As measured, GaN (F-43m) has a Young's modulus of 293 GPa (film, Berkovich nanoindentation). As measured, GaN (wurtzite, P63mc) at ambient pressure has a shear modulus of 121 GPa (single crystal, indentation). PBEsol predicts that zincblende GaN (#216) (P = 10 GPa) has a G<sub>Hill</sub> of 107.3 GPa, a polycrystalline Young's modulus (Hill) of 278.6 GPa and an enthalpy relative to the P63/mmc phase of -214.1 meV/atom.
Stillinger-Weber (force field) gives HgZnSTe (#156) a G<sub>Hill</sub> of 23.79 GPa, a polycrystalline Young's modulus (Hill) of 63.58 GPa, an elastic stiffness constant C<sub>11</sub> of 98.48 GPa, an elastic stiffness constant C<sub>12</sub> of 50.90 GPa, an elastic stiffness constant C<sub>13</sub> of 45.21 GPa and an elastic stiffness constant C<sub>33</sub> of 102.0 GPa.
SevenNet-l3i5 (machine-learned potential) predicts that NbCo<sub>2</sub>NiSi<sub>2</sub> (#31) has a G<sub>Hill</sub> of 69.36 GPa and a polycrystalline Young's modulus (Hill) of 187.4 GPa.
SevenNet-l3i5 (machine-learned potential) gives InGa<sub>2</sub>AlO<sub>6</sub> (#8) a G<sub>Hill</sub> of 63.80 GPa, a polycrystalline Young's modulus (Hill) of 167.0 GPa, a ν (Hill average) of 0.309, a polycrystalline longitudinal elastic wave velocity v<sub>l</sub> of 6.536 km s⁻¹, a polycrystalline transverse sound velocity of 3.438 km s⁻¹ and a Debye temperature from elastic wave velocities of 505.5 K.